Computed values

| Formula | Symmetry | System | Method | Remark | V/N [A^3/atom] | expt. |
|---|---|---|---|---|---|---|
| Y4SnSbS2 | P2/m | -2.4% biaxial strain in the (010) plane | MACE-MPA-0 (machine-learned potential) | - | 24.8 | - |
| Sn5S2Se2Te | R3m, No. 160 | at 2 GPa | SevenNet-0 (machine-learned potential) | - | 26.8 | - |
| C10H7Sb3 | P-1, No. 2 | - | rVV10 | - | 14.9 | - |
| Al2Co4RuCr | R-3m, No. 166 | - | DFT (PBEsol) | - | 11.6 | - |
| Co7Cr | P-6m2, No. 187 | - | MEAM (force field) | - | 11.1 | - |
| MgGeN2 | R-3m, No. 166 | uniaxial strain ∥ [1-100]: +0.5% | r2SCAN meta-GGA | - | 9.4 | - |
| BeCP2 | I-42d, No. 122 | - | LAK | - | 19.5 | - |
| USAs | P4/nmm, No. 129 | - | PET-OMat-S (machine-learned potential) | - | 20.0 | volume = 20.41 Å³/atom (diffraction) |
| Zn3Ni2MgSi2 | P3m1, No. 156 | - | PET-OMat-S (machine-learned potential) | - | 14.1 | - |
| Cu3ScP2 | P-3m1, No. 164 | - | r2SCAN meta-GGA | - | 13.9 | - |
| Pb4AtI7 | Cm | - | DFT-LDA | - | 39.4 | - |
| Cu2USi2 | I4/mmm, No. 139 | - | SevenNet-l3i5 (machine-learned potential) | - | 15.5 | volume = 15.75 Å³/atom (diffraction) |
| Ti4CuAl | P4/mmm | -1.5% biaxial strain in the (110) plane | EAM (force field) | - | 16.5 | - |
| Sn4SeS3 | Pm | -1.2% biaxial strain in the (010) plane | r2SCAN meta-GGA | - | 25.4 | - |
| ZnHgTe2 | P6_3mc, No. 186 | - | DFT-LDA | - | 29.8 | - |
| Y4N3 | R-3m | at 8 GPa | r2SCAN meta-GGA | - | 16.3 | - |
| Pt3V2 | I4/mmm, No. 139 | - | r2SCAN meta-GGA | - | 14.3 | - |
| Ta5WMn4 | P4/mmm | at 6 GPa | r2SCAN+rVV10 | - | 14.3 | - |
| Rb2HgRuF6 | Fm-3m | - | SevenNet-l3i5 (machine-learned potential) | - | 22.4 | - |
| Cu2Pd3W | P4/mmm, No. 123 | (001) in-plane biaxial strain of -1% | r2SCAN meta-GGA | - | 13.8 | - |
| LiO2I | Cmcm, No. 63 | - | MACE-MPA-0+D3(BJ) (machine-learned potential) | - | 16.5 | - |
| CuRuNb | I4mm, No. 107 | - | SG4 | - | 14.3 | - |
| WMg4Te3O16 | C2, No. 5 | (001) in-plane biaxial strain of -1% | HSE06 hybrid DFT | - | 10.8 | - |
| BiF3 | P6_3/mmc, No. 194 | at 5 GPa | DFT (PBEsol) | - | 12.3 | BiF3 (Fm-3m) at ambient pressure: volume = 12.10 Å³/atom (295 K, diffraction) |
| Al3Rh2Fe | P4/mmm, No. 123 | - | MACE-MPA-0 (machine-learned potential) | - | 12.9 | - |
| RuW11 | Immm, No. 71 | - | DFT (PBEsol) | - | 15.5 | - |
| Sn5PbSe6 | C2/m, No. 12 | - | DFT (PBEsol) | - | 26.7 | - |
| Ru2PuSi2 | Fmmm, No. 69 | (001) in-plane biaxial strain of +1.2% | r2SCAN meta-GGA | not the ground state | 17.0 | - |
| Pb6Sn2Se6TeS | Imm2, No. 44 | - | r2SCAN meta-GGA | - | 29.5 | - |
| PbFeGe | P4/mbm, No. 127 | - | r2SCAN meta-GGA | - | 19.0 | - |
| NiEuSi3 | I4mm, No. 107 | - | DFT (PBEsol) | - | 15.8 | - |
| Ti3Ir2NiIn2Si | Amm2 | Pm order with 30% unlike pairs | r2SCAN meta-GGA | - | 15.6 | - |